We ran vdW-DF on AgAu (R-3m) and found that its calculated band gap is 0.00 eV.
We ran revPBE on RuFe5Pt2 (Cmmm) (+1.5% shear strain between [100] and [010]) and found that its density of states within about 0.2 eV of the Fermi level is 1.302 states/eV per atom, its spin polarisation near the Fermi level is -14.02 % and its largest spin moment on one atom is 2.829 μB.
We ran WC on B2 FeSi and found that its elastic Debye temperature is 652.1 K. In the lab, FeSi (B20, P213) shows a Debye temperature of 680 K (from elastic constants).
We ran PBEsol on Ge7Si3 (R3m) (-3% uniaxial strain along [11-20], other dimensions held) and found that its mean distance to the nearest neighbour is 2.384 Å, its shortest distance from Ge to its first shell of neighbours is 2.378 Å and its longest distance from Ge to its first shell of neighbours is 2.442 Å.
We ran r²SCAN on Bi4K2S7 (C2/c) and found that its volume is 29.3 Å³/atom.
When Ge2SiSn (I-42d) (+1% uniaxial strain along [001]) is calculated with PBE, the mean transverse strain is -0.274 %.
When O5SnW (I4mm) (at 3 GPa) is calculated with HSE06@PBE, the calculated band gap is 3.94 eV.
When 3R-GaSe is calculated with PBE+D4, the volume is 24.0 Å³/atom. When GaSe (P63/mmc) is measured, the volume is 24.13 Å³/atom (diffraction).